Computed values

Task: estimate the r2SCAN-L result for In3Ru2Ti3 (space group P-62m).
Answer: atomic volume 17.8 Å3/atom

Q: What does DFT-PBEsol give for wolframite NbInO4 (ε_biax = -2% in the (001) plane)?
A: The ΔE vs. the undeformed cell is 9.015 meV atom⁻¹ and the average in-plane normal stress (+ tensile, − compressive) is -5.832 GPa.

Task: estimate the HISS result for SrRh2O6 (space group P-31m).
Answer: N(E) within ~0.2 eV of EF 0.198 states/eV per atom, spin polarization near the Fermi level -100 % and maximum local spin moment 0.902 Bohr magnetons

Q: What does PET-OMAD-S (machine-learned potential) give for In4As3Sb (space group P-4m2)?
A: The C44 is 31.13 GPa, the Hill-averaged Poisson ratio is 0.297, the estimated Vickers hardness (empirical correlation) is 3.444 GPa, the longitudinal wave velocity of the polycrystalline aggregate is 3.749 km s⁻¹, the speed of sound (shear waves, polycrystal) is 2.015 km s⁻¹ and the Debye temperature from elastic constants is 216.1 K.

Q: What does DFT-PBEsol give for ZnPd2Co (space group P4mm) (ε_biax = +0.75% in the (001) plane)?
A: The N(E) within ~0.2 eV of EF is 0.806 states/eV per atom, the mean carrier speed at the Fermi energy is 3.037 10⁵ m/s, the spin polarization near the Fermi level is -53.79 %, the maximum local spin moment is 1.595 Bohr magnetons, the magnetocrystalline anisotropy energy (positive for an easy axis) is 0.108 meV atom⁻¹ and the magnetocrystalline anisotropy energy density (positive for an easy axis) is 1.317 MJ/m³.

Task: estimate the r2SCAN+D3(BJ) result for C20H16 (space group P-1) (remark: doubtful: the cell isn't fully relaxed).
Answer: CBM effective mass 4.07 m₀

Task: estimate the DFT-HSE06 result for Pb3ZnSSe3 (space group Amm2) (at 1.5 GPa).
Answer: atomic volume 26.9 Å3/atom

Q: What does DFT-r2SCAN give for Pd5Ir (space group C2/m) (same cell size and shape as IrNi5)?
A: The N(E) within ~0.2 eV of EF is 1.117 states/eV per atom.

Q: What does DFT-r2SCAN give for TiSe (space group P63/mmc)?
A: The atomic volume is 17.2 Å3/atom.
As measured, it has a volume of 17.06 Å³/atom (diffraction).

Q: What does revTPSS give for PtPdTa6 (space group Pm-3)?
A: The atomic volume is 17.0 Å3/atom.

Task: estimate the SCAN result for RuO4 (space group C2/c) (external pressure of 3 GPa).
Answer: CBM effective mass 2.36 m₀

Task: estimate the DFT-PBEsol result for LaScSe3 (space group P2_1/m) (remark: without LO-TO splitting).
Answer: highest-frequency Γ mode without LO–TO splitting 300 1/cm

Q: What does r2SCAN+D3(BJ) give for Ta2Se (space group P4/nmm) (-3% biaxial strain in the (001) plane, other dimensions held) (remark: doubtful)?
A: The ΔE vs. the undeformed cell is 43.98 meV atom⁻¹.

Q: What does DFT-PBEsol give for IrFe5 (space group Cmmm)?
A: The magnetization M is 2.16 μB/atom.

Task: estimate the DFT-r2SCAN result for Fe3Cu2Co2 (space group C2/m).
Answer: magnetization M 1.73 μB/atom

Task: estimate the PET-OMat-S (machine-learned potential) result for PbCoZrLi (space group P4_222).
Answer: highest Γ-point phonon frequency of the simulation cell 410.0 1/cm and total-energy difference E − E(ordered F-43m) 145.0 meV atom⁻¹

Q: What does rev-vdW-DF2 give for In3NbP2Cl2 (space group Fmm2)?
A: The N(E) within ~0.2 eV of EF is 0.086 states/eV per atom.

Task: estimate the DFT-PBEsol result for Ag7Ge (space group Fm-3m).
Answer: N(E) within ~0.2 eV of EF 0.272 states/eV per atom

Task: estimate the MS1 result for C18H4I4N4S4 (space group P-1) (at 2 GPa).
Answer: direction-averaged hole mass mh (harmonic mean) 2.205 m₀

Q: What does DFT-HSE06 give for GaCd5Mn2 (space group Pbam) (same cell size and shape as Mn2Zn5Ga)?
A: The magnetization M is 0.89 μB/atom.

Q: What does DFT-PBEsol give for Sc2Si3 (space group Immm) (same cell size and shape as Sc2Ge3)?
A: The N(E) within ~0.2 eV of EF is 0.418 states/eV per atom.

Q: What does DFT-HSE06 give for C2N2Te3 (space group Pnma)?
A: The theoretical direct band gap is 2.320 eV.

Q: What does DFT-PBEsol give for Ag2In3Bi (space group Fmm2) (remark: without LO-TO splitting)?
A: The highest-frequency Γ mode without LO–TO splitting is 165 1/cm.

Task: estimate the DFT-PBEsol result for corundum-type V2O3 (space group R-3c) (+1% biaxial strain in the (11-20) plane, other dimensions held).
Answer: N(E) within ~0.2 eV of EF 0.302 states/eV per atom, spin polarization near the Fermi level 22.35 % and maximum local spin moment 1.026 Bohr magnetons
In experiments on unstrained V2O3 (R-3c), the ordered moment is 1.2 μB (for V).

Task: estimate the DFT-PBEsol result for InPd2La2 (space group P4/mbm).
Answer: theoretical energy band gap 0.00 eV

Task: estimate the DFT (LDA) result for Co4FeTi (space group F-43m) (remark: doubtful: it includes the strain energy of another functional's geometry).
Answer: enthalpy of formation -0.15 eV/atom

Task: estimate the SevenNet-l3i5+D3(BJ) (machine-learned potential) result for C4H12Br4FeN (space group F-43m).
Answer: softest optical mode frequency at q = 0 (negative if unstable) 38.35 1/cm

Q: What does DFT-r2SCAN give for PtRh2Y3 (space group P4/mmm)?
A: The mass per unit volume is 9.087 g/cc, the mean nearest-neighbour (NN) spacing is 2.974 Å, the unit-cell edge length a is 3.433 Å, the unit-cell parameter c is 10.35 Å and the avg. NN distance at the Y site (8 neighbors) is 2.978 Å.

Q: What does DFT-r2SCAN give for SrGeF6 (space group Fm-3m)?
A: The CBM effective mass is 0.64 m₀.

Task: estimate the DFT-HSE06 result for SnHg3S4 (space group P-43m).
Answer: atomic volume 27.8 Å3/atom

Q: What does EAM (force field) give for Au3Mo (space group R-3m)?
A: The shear modulus (VRH average) is 29.17 GPa, the modulus of elasticity (Hill average) is 82.21 GPa, the C11 is 206.0 GPa, the C12 is 130.6 GPa, the C13 is 118.4 GPa and the C33 is 213.3 GPa.

Task: estimate the HSE06+D3(BJ) result for C6H10INO2 (space group P-1) (at 2 GPa) (remark: doubtful).
Answer: direction-averaged hole mass mh (harmonic mean) 2.701 m₀